Simulation summary

Compound; Symmetry; System; Functional; Remark; Result; experimental value
BeCd4S5; I-4m2; -; r2SCAN meta-GGA; -; "density 4.495 g/cm³; mean distance to the nearest neighbour 2.435 Å; lattice constant a 3.951 Å; lattice constant c 29.30 Å; mean distance from the Cd site to its 4 nearest neighbours 2.526 Å"; -
AuPd4; I4/mmm, tetragonal; -; r2SCAN meta-GGA; -; lowest optical phonon at the zone centre (negative if imaginary) 94.72 cm⁻¹; -
4H-SnS2; P63mc; -; DFT-LDA; without LO-TO splitting; highest zone-center phonon frequency 354 cm-1; SnS2 (P-3m1): highest zone-centre phonon 339 cm⁻¹ (single crystal, room-temperature far-infrared reflectivity)
GaAl2P2As; P3m1, trigonal; -; DFT (PBEsol); -; "lowest optical phonon at the zone centre (negative if imaginary) 66.58 cm⁻¹; mean lattice thermal conductivity at 300 K 39.22 W/(m K); lattice thermal conductivity across the c axis at 300 K 43.91 W/(m K); lattice thermal conductivity along the c axis at 300 K 29.85 W/(m K); mean lattice thermal conductivity at 300 K with a single isotope of each element 39.77 W/(m K)"; -
Sn3SeS5; R3, rhombohedral; -2.25% uniaxial strain along [11-20], other dimensions held; rVV10; -; lowest optical phonon at the zone centre (negative if imaginary) 63.78 cm⁻¹; -
ordered K0.5Na1.5Se; P-4m2, tetragonal; -; r2SCAN+D4; doubtful: it includes the strain energy of another functional's geometry; formation energy -1.2 eV/atom; -
PdPtBr6; R-3, rhombohedral; -; HSE06 hybrid DFT; "doubtful: a missing or small moment may come from starting with too little spin, or none; without LO-TO splitting"; highest zone-center phonon frequency 205 cm-1; -
SrPdAs; P63/mmc, hexagonal; -; r2SCAN meta-GGA; -; "density of states within about 0.2 eV of the Fermi level 0.646 states/eV per atom; Drude plasma energy (mean over directions) 4.670 eV; Drude plasma energy (in the basal plane) 5.663 eV; Drude plasma energy (along c) 1.136 eV; resistivity times mean free path, ρλ (mean over directions) 16.28 10⁻¹⁶ Ω m²; resistivity times mean free path, ρλ (in the basal plane) 11.69 10⁻¹⁶ Ω m²"; -
InPd2Cu; Fm-3m, cubic; -; HSE06 hybrid DFT; without LO-TO splitting; highest zone-center phonon frequency 182 cm-1; -
ZnSnSeO6; P312; -; PBEsol+D3; -; volume 11 Å³/atom; -
Na2AgTlBr5Cl; P1, triclinic; -; PET-OMat-S (machine-learned potential); -; bulk modulus 19 GPa; -
RbLaS2; R3m, rhombohedral; -; r2SCANh; -; calculated band gap 3.7 eV; RbLaS2 (R-3m): band gap 3.84 eV (doped, band edge in photoluminescence excitation)
SrPdCl6; R-3; -; PET-MAD-S 1.6+D3(BJ) (machine-learned potential); -; formation energy -1.4 eV/atom; -
RbLiWO4; I-4, tetragonal; -; PET-OMat-S (machine-learned potential); -; "elastic constant C44 10.87 GPa; Poisson's ratio (Hill average) 0.231; longitudinal speed of sound in a polycrystal 2.967 km/s; transverse speed of sound in a polycrystal 1.754 km/s; elastic Debye temperature 213.4 K"; -
AgCNS; R3m, rhombohedral; +1% uniaxial strain along [1-100]; DSH; -; calculated smallest direct gap 5.284 eV; -
2H-CuAlO2; P63/mmc; -0.8% biaxial strain in the (10-10) plane; HSEsol; -; "calculated smallest direct gap 3.828 eV; energy relative to the unstrained cell 2.062 meV/atom; mean in-plane stress, positive in tension -4.318 GPa"; -
In6NP2As3; P3m1; +2% biaxial strain in the (0001) plane; DFT (PBEsol); without LO-TO splitting; highest zone-center phonon frequency 484 cm-1; -
ordered Ta0.25Nb0.75S2; R3m, rhombohedral; -; r2SCAN meta-GGA; -; calculated band gap 0.0 eV; -
ordered Hf0.5Ti0.5Al2; F-43m, cubic; -; MS-B86bl; -; density of states within about 0.2 eV of the Fermi level 0.362 states/eV per atom; -
Mg2ZnAs2; P3m1, trigonal; -0.75% biaxial strain in the (0001) plane; HSE06 hybrid DFT; -; calculated smallest direct gap 1.605 eV; -
RbBrF2; R-3m, rhombohedral; -2.25% biaxial strain in the (0001) plane; PBEsol+D3(BJ); -; volume 25 Å³/atom; -
Sb; P4/mmm; -; DFT-LDA; -; volume 29 Å³/atom; Sb (R-3m): volume 30.14 Å³/atom (diffraction)
BaFBr; P-6m2, hexagonal; -; r2SCAN meta-GGA; without LO-TO splitting; highest zone-center phonon frequency 260 cm-1; -
Ir4Bi3SbP4; P1, triclinic; -; HSE06 hybrid DFT; -; volume 19 Å³/atom; -